Computed values

PBE+D3(BJ) gives WMo2VTeO7 (Cm, monoclinic) a DOS within ~0.4 eV of EF of 0.174 states/eV per atom.

AM05 predicts that InLiSe (P4/mmm, tetragonal) has an enthalpy of formation of -0.47 eV atom⁻¹.

HSE06 predicts that LaAlTa2O8 (C2, monoclinic) has a computed lowest direct band-gap energy E_dir of 5.032 eV.

GFN1-xTB (tight binding) predicts that TiSi2N4 (Pm, monoclinic) (at 10 GPa) (remark: doubtful: it relaxed to a cell whose proportions differ from the given one's by over 8%) has a harmonic average of the effective mass of holes over crystal directions of 1.363 mₑ.

HSE06@PBE gives ordered GeSe0.5Te0.5 (R-3m, rhombohedral) a computed band gap of 0.45 eV.

PBE+D3(BJ) gives Pb9Si (R3m, rhombohedral) (remark: doubtful) a DOS within ~0.2 eV of EF of 0.271 states/eV per atom.

SevenNet-0 (machine-learned potential) predicts that Cs2AuCuO2 (C2/m) has a VRH shear modulus G of 6.78 GPa, a Hill Young's modulus EH of 17.82 GPa, a ν (Hill average) of 0.314, an isotropic aggregate VP of 2.171 km s⁻¹, a transverse acoustic velocity vT in polycrystalline form of 1.132 km s⁻¹ and a Debye temperature (elastic) of 122.5 K.

PBEsol gives Au2HgSnTe4 (I-42m) (at 1 GPa) a unit cell dimension a of 6.382 Å, a lattice parameter c of 12.53 Å, a calculated density of 7.963 g/cm^3, a mean NN distance of 2.716 Å and an avg. NN distance at the Hg site (4 neighbors) of 2.820 Å.

AM05 gives TiP (P-6m2) (remark: doubtful: it includes the strain energy of another functional's geometry) a relative energy E_rel (reference: P63/mmc structure) of 77.64 meV/atom.

PBE predicts that Pb3Ge13 (P3m1, trigonal) has an average volume per atom of 27.3 Å³ per atom.

BLYP gives Cr3Si (Pm-3n, cubic) an average volume per atom of 11.9 Å³ per atom. In experiments on it, the volume is 11.81 Å³/atom (diffraction).

SevenNet-0 (machine-learned potential) gives RuTaNbO6 (C2/m, monoclinic) (remark: without LO-TO splitting) a maximum zone-center phonon frequency (no LO-TO splitting) of 725 cm-1.

GW (G₀W₀@PBE) predicts that AlN (+1% biaxial strain in (0001), no Poisson relaxation) has a computed band gap of 5.39 eV. Experimentally, unstrained AlN (P63mc) has a band gap of 6.02 eV.

PBEsol predicts that Mg4TeO7 (F-43m, cubic) ((001) in-plane biaxial strain of -3.6%) has an average electron effective mass of 0.30 mₑ.

r2SCAN gives a freestanding sheet of NbSSe (uniaxially strained in-plane by -0.75%, normal to a shortest lattice vector) (remark: doubtful) a work function Φ of 5.79 eV.

Stillinger-Weber (force field) predicts that ordered Hg0.5Zn0.5S0.75Se0.25 (P3m1, trigonal) has an average volume per atom of 23.1 Å³ per atom.

PBEsol predicts that Ta2NbPO2 (Pm, monoclinic) has a calculated density of 10.80 g/cm^3, a mean NN distance of 2.187 Å, a unit cell dimension a of 5.041 Å, a cell parameter along the b axis of 3.127 Å, a lattice parameter c of 5.574 Å and a lattice angle β of the conventional cell of 115.0 degrees.

r2SCAN gives GaAl7P8 (Pm) (-1% uniaxial strain along [010]) a static dielectric constant ε0 of 9.8.

PET-MAD-S 1.6+D3(BJ) (machine-learned potential) predicts that Cu6Hg3As4S12 (R3, rhombohedral) has an average volume per atom of 20.0 Å³ per atom. When it is measured, the volume is 20.31 Å³/atom (diffraction).

PET-OMat-S (machine-learned potential) predicts that ordered Si0.5Ge0.125Sn0.375 (P2, monoclinic) (shear strain of +1.5% between the [001] and [010] directions) has a strain energy per atom of 0.858 meV/atom and a shear stress of 0.674 GPa.

r2SCAN predicts that GaSc3O6 (R-3) (at 12 GPa) (remark: without LO-TO splitting) has a maximum zone-center phonon frequency (no LO-TO splitting) of 733 cm-1.

r2SCAN gives Ga3YN4 (Cm, monoclinic) an enthalpy of formation of -0.76 eV atom⁻¹.

r2SCAN gives ordered W0.75Mo0.25Ge0.25Si1.75 (I4mm, tetragonal) a DOS within ~0.4 eV of EF of 0.116 states/eV per atom.

PET-OMat-S (machine-learned potential) gives SnCSi (Cm, monoclinic) an enthalpy of formation of 0.52 eV atom⁻¹.

GFN1-xTB (tight binding) gives SnSi2Ge3 (P3m1) (-1% uniaxial strain along [0001]) an average volume per atom of 24.5 Å³ per atom.

PBE gives ordered CsCl0.6Br0.4 (Cmmm, orthorhombic) (+2% [010] uniaxial strain) a computed lowest direct band-gap energy E_dir of 4.834 eV.

PBEsol predicts that RuO2 (P42/mnm) has an average volume per atom of 10.3 Å³ per atom. Experimentally, it has a volume of 10.46 Å³/atom (diffraction).

rSCAN predicts that rock-salt AgCl (Fm-3m) has an average volume per atom of 21.2 Å³ per atom. As measured, AgCl (Fm-3m) has a volume of 21.33 Å³/atom (diffraction).

PET-OMat-S (machine-learned potential) gives 1T-NiTe2 (P-3m1, trigonal) (remark: doubtful: it includes the strain energy of another functional's geometry) an enthalpy of formation of -0.23 eV atom⁻¹. As measured, it has a formation enthalpy of -21 kcal/mol, or -0.304 eV/atom (298 K).

PBE gives TiV3O8 (Immm) an average volume per atom of 10.1 Å³ per atom.

PBE gives Fe3CoB2 (Fmm2, orthorhombic) (+1.6% [010] uniaxial strain) a DOS within ~0.2 eV of EF of 0.757 states/eV per atom, a near-EF spin polarization of -19.38 %, a maximum site-projected spin moment of 1.994 μB, a strain energy per atom of 2.600 meV/atom and a uniaxial tensile stress (negative in compression) of 5.363 GPa.

PBEsol gives Hf2Zr3O10 (R-3m) (at 2 GPa) an average electron effective mass of 0.84 mₑ.